Computed values

According to r²SCAN, layered Li2MnO3 has a density of 3.95 g/cm³, an energy above competing phases of -91 meV/atom and a cohesive energy of 4.74 eV/atom. Measurements on Li2MnO3 (C2/m) find a density of 3.868 g/cm³ (monoclinic C/2m, powder, pycnometry).
According to PBE, hexagonal ZrTiGa in P63/mmc, hexagonal has a density of 6.29 g/cm³, an energy above competing phases of 82 meV/atom, a cohesive energy of 5.08 eV/atom and a states at Fermi level of 1.22 per eV per atom.
At the r²SCANh level, tetragonal KNaCaSn in P4/nmm, tetragonal shows a calculated least direct gap of 1.50 eV and a density of 2.93 g/cm³.
At the optB86b-vdW level, hexagonal phosphorus triiodide in P63, hexagonal shows an energy of formation of -0.03 eV per atom. In experiments on it, the formation enthalpy is -10.9 kcal/mol (298 K, relative to white phosphorus).
At the r²SCAN+rVV10 level, Nb9Se in P21/m shows a density of 8.53 g/cm³, an energy above competing phases of 22 meV/atom, a cohesive energy of 6.53 eV/atom and a states at Fermi level of 0.88 per eV per atom.
According to r²SCAN+U, orthorhombic MnCrO3 in Ibca, orthorhombic has a net moment of 1.40 μB per atom.
At the r²SCAN level, tetragonal KNaCaSiO4 in I-4, tetragonal shows a density of 2.77 g/cm³, an energy above competing phases of 30 meV/atom and a cohesive energy of 5.20 eV/atom.
At the r²SCAN level, tetragonal KLiSe in P4/nmm, tetragonal shows a volume of 24.4 Å³ per atom. Experiment gives KLiSe (P4/nmm) a volume of 24.62 Å³/atom (diffraction).
According to rev-vdW-DF2, PNH2I2 in Cm has a density of 3.39 g/cm³.
At the r²SCAN level, orthorhombic Cs2ZnF4 in Cmcm, orthorhombic shows a density of 4.04 g/cm³, an energy above competing phases of 64 meV/atom and a cohesive energy of 3.68 eV/atom.
According to r²SCAN+rVV10, La2Ru2Be3 in P-3m1 has an energy of formation of 0.03 eV per atom.
According to r²SCAN+rVV10, trigonal Li2SiTeO6 in P-31c, trigonal has a shear modulus of 60 GPa and a Young's modulus of 153 GPa.
At the DD-RSH-CAM with spin-orbit coupling level, ZnAl2Sb2Te in Imm2 shows a calculated excess of the least direct gap over the band gap by DD-RSH-CAM of 0.42 eV.
According to r²SCAN, cubic KTl2BiF6 in Fm-3m, cubic has a net moment of 0.00 μB per atom.
At the r²SCAN+U level, monoclinic Ba2CeReO6 in C2/m, monoclinic shows a volume of 15.3 Å³ per atom.
According to r²SCAN, monoclinic CsCuFe2S4 in Cm, monoclinic has a density of 3.23 g/cm³, an energy above competing phases of 56 meV/atom and a cohesive energy of 3.98 eV/atom.
At the r²SCAN level, monoclinic Na11Pd2Au7 in Cm, monoclinic shows an energy of formation of -0.29 eV per atom.
At the r²SCAN level, RbPbF3 in Pnma shows an energy of formation of -2.69 eV per atom.
According to HSE06, monoclinic TlAuS2 in C2/m, monoclinic has a calculated band gap of 0.10 eV.
According to PBE, SmRhIn2 in Cmcm has a volume of 22.6 Å³ per atom. Experiment gives SmRhIn2 (Cmcm) a volume of 21.79 Å³/atom (diffraction).
According to r²SCAN+D4, hexagonal lanthanum sulfide iodide in P63mc, hexagonal has a volume of 37.3 Å³ per atom.
At the r²SCAN level, Ta4BeB7 in P-6m2 shows a net moment of 0.00 μB per atom.
According to r²SCAN, orthorhombic K2Fe3As4 in Ibam, orthorhombic has a volume of 23.4 Å³ per atom.
According to r²SCAN, rhombohedral CoCr3S6 in R3, rhombohedral has a density of 4.15 g/cm³, an energy above competing phases of 55 meV/atom and a cohesive energy of 4.16 eV/atom.